Crystal & Space group & Case & measured & Theory & Remark & Result \\
\hline
Pt2Mo-type Ni$_2$V & - & (0 0 1) surface, 15.0 Å slab & - & DFT-r2SCAN & doubtful: it includes the strain energy of another functional's geometry & surface energy 3.0 J/m2 \\
rhombohedral Ge$_3$N$_8$Si$_3$ & R-3m & - & - & DFT-r2SCAN & - & harmonic mean of the directional hole effective masses 0.803 m_0; mixing energy relative to Si$_3$N$_4$ and Ge$_3$N$_4$ in the Fd-3m structure -13.75 meV per atom \\
B20 MnSi & - & (0 0 1) surface, 6.7 Å slab & - & AM05 & - & electron work function 4.1 eV \\
orthorhombic CNTi$_2$ & Pmmn & (0 0 1) surface, 18.1 Å slab & - & PET-OMat-S (machine-learned potential) & - & surface energy 3.6 J/m2 \\
rhombohedral AlLaO$_3$ & R-3c & Zr-for-La substitution, 1 in every 8 substituted & - & DFT-r2SCAN & doubtful: it includes the strain energy of another functional's geometry & substitution energy E$_{sub}$ 3.4 eV \\
EuGe2-type CaSi$_2$ & - & (11-20) surface, 11.6 Å slab & - & DFT-PBEsol & - & DOS within ~0.2 eV of E$_F$ 0.220 states/eV per atom \\
WMo3 & R-3m & (0001) surface, 5.5 Å film & - & DFT (LDA) & - & electron work function 3.9 eV \\
C14 Laves phase TiFe2 & P63/mmc & (10-10) surface, 4.0 Å film & - & DFT (LDA) & doubtful & DOS within ~0.2 eV of E$_F$ 1.727 states/eV per atom \\
monoclinic HfO$_8$Ti$_2$Zr & P2 & neutral Hf on the Ti site (site 1 of 2), vs. pure elements, 24 atoms/cell & - & DFT-r2SCAN & doubtful & formation enthalpy -1.0 eV \\
WSiC2 & P3m1 & neutral W vacancy (site 2 of 2), 32-atom cell & - & DFT-PBEsol & - & DOS within ~0.4 eV of E$_F$ 0.302 states/eV per atom \\
B1 InN & - & neutral N vacancy defect, 32-atom cell, In-rich growth conditions & - & SevenNet-0 (machine-learned potential) & - & formation enthalpy 1.7 eV \\
Mo & - & (110) slab, thickness ~9 Å, Ag replacing the outermost Mo atoms & - & DFT (LDA) & - & mean nearest-neighbor separation 2.644 angstrom; vertical distance between the top and bottom atoms 6.731 angstrom; separation between a replacement atom and the closest atom in the rest of the thin film 2.803 angstrom \\
monoclinic NbP$_2$Ta & C2 & - & - & DFT-PBEsol & - & ΔE$_f$ -1.1 eV/atom \\
monoclinic Co$_2$Li$_3$O$_6$V & C2/m & neutral Li vacancy defect (site 1 of 2), calculated in a cell of 24 atoms & - & DFT-PBEsol & - & average nearest-neighbor outward relaxation at the defect site 0.063 angstrom; maximum change in position of a host atom 0.131 angstrom \\
orthorhombic CHfN$_2$Ti$_2$ & Imm2 & Sn-for-Ti substitution (site 1 of 2), 1 in every 10 substituted & - & DFT-r2SCAN & doubtful: it includes the strain energy of another functional's geometry & substitution energy E$_{sub}$ 6.2 eV \\
trigonal O$_2$Sn & P3$_2$21 & (0001) surface, 8.5 Å slab & O2Sn (P42/mnm): electron affinity = 4.9 eV & DFT-PBEsol & - & electron affinity (EA) 5.8 eV \\
monoclinic Cd$_5$Se$_2$Te$_3$ & Cm & Sb-for-Te substitution (site 1 of 3), 1 in every 9 substituted & - & DFT-PBE & - & lattice parameter along the a axis 7.853 angstrom; b 4.537 angstrom; cell length c 18.83 angstrom; average distance from the dopant site to its 4 nearest neighbors 2.781 angstrom; relative change in volume per atom -0.145 % \\
orthorhombic B$_4$Fe$_2$Mo & Immm & - & - & SevenNet-0 (machine-learned potential) & - & ΔE$_f$ -0.4 eV/atom \\
monoclinic As$_2$Se$_3$ & - & - & formation enthalpy = -85.9 kJ/mol (at 298 K, by fluorine combustion calorimetry) & r2SCAN+D3(BJ) & - & ΔE$_f$ -0.1 eV/atom \\
rhombohedral Mg$_2$O$_6$SiTi & R3 & - & - & DFT-PBEsol & - & crystallographic density D$_x$ 3.942 g/cc; mean nearest-neighbor separation 1.857 angstrom; lattice parameter along the a axis 4.959 angstrom; cell length c 13.09 angstrom; average distance from Si to its 6 nearest neighbors 1.814 angstrom; average distance from Ti to its 6 nearest neighbors 1.971 angstrom \\
rhombohedral InSe & R3m & nanosheet, layer count 2 & InSe (layered, R3m): electron affinity = 4.45 eV (few layers) & rev-vdW-DF2 & - & electron affinity (EA) 4.8 eV \\
monoclinic Hf$_2$S$_6$Ti & C2/m & - & - & r2SCAN+D3(BJ) & - & lattice parameter along the a axis 13.15 angstrom; b 3.557 angstrom; cell length c 8.465 angstrom; crystallographic density D$_x$ 5.200 g/cc; mean nearest-neighbor separation 2.473 angstrom; interaxial angle β in the conventional cell 105.5 deg \\
orthorhombic Nb$_2$O$_5$ & Pmmn & (0 1 0) surface, 19.3 Å slab & - & DFT (LDA) & doubtful: it includes the strain energy of another functional's geometry & surface energy 1.0 J/m2 \\
LaSr & - & (11-20) slab, thickness ~8 Å, Ba replacing the outermost Sr atoms & - & DFT-PBEsol & - & mean nearest-neighbor separation 3.586 angstrom; vertical distance between the top and bottom atoms 6.757 angstrom; separation between a replacement atom and the closest atom in the rest of the thin film 4.006 angstrom \\
tetragonal Ca$_2$O$_6$RuZr & I4/m & - & - & DFT-PBE & - & DOS within ~0.4 eV of E$_F$ 0.282 states/eV per atom; degree of spin polarisation around E$_F$ -74.62 %; largest atomic spin magnetic moment 1.415 Bohr magnetons \\
orthorhombic AlF$_5$Fe & Immm & (1 0 0) surface, 3.6 Å slab & - & DFT-PBE & - & largest atomic spin magnetic moment 3.268 Bohr magnetons \\
AuBr & - & I-for-Br substitution in a sheet, 1 in every 18 substituted & - & PBEsol+D3(BJ) & doubtful & E$_{vac}$ − E$_{VBM}$ 5.2 eV \\
tetragonal Mg$_3$S$_5$Zn$_2$ & I4/mmm & neutral S vacancy defect (next to 4 Mg and 2 Zn), vs. pure elements, 50 atoms/cell & - & DFT-r2SCAN & - & formation enthalpy 3.6 eV \\
trigonal Ga$_4$SSe$_3$ & P3m1 & neutral Ga vacancy defect (site 1 of 4), calculated in a cell of 32 atoms & - & PBE+D3(BJ) & - & average nearest-neighbor outward relaxation at the defect site -0.619 angstrom; maximum change in position of a host atom 1.185 angstrom \\
GaBNP & R3m & (11-20) surface, 9.6 Å film & - & HSE06@PBE & - & E$_{vac}$ − E$_{VBM}$ 5.6 eV \\
monoclinic Hf$_4$SnZn & C2/m & (0 1 0) surface, 5.4 Å slab & - & PET-OMat-S (machine-learned potential) & - & surface energy 1.7 J/m2 \\
rhombohedral BGaSb$_2$ & R3m & (11-20) surface, 4.0 Å slab & - & DFT (LDA) & - & calculated band gap 1.0 eV \\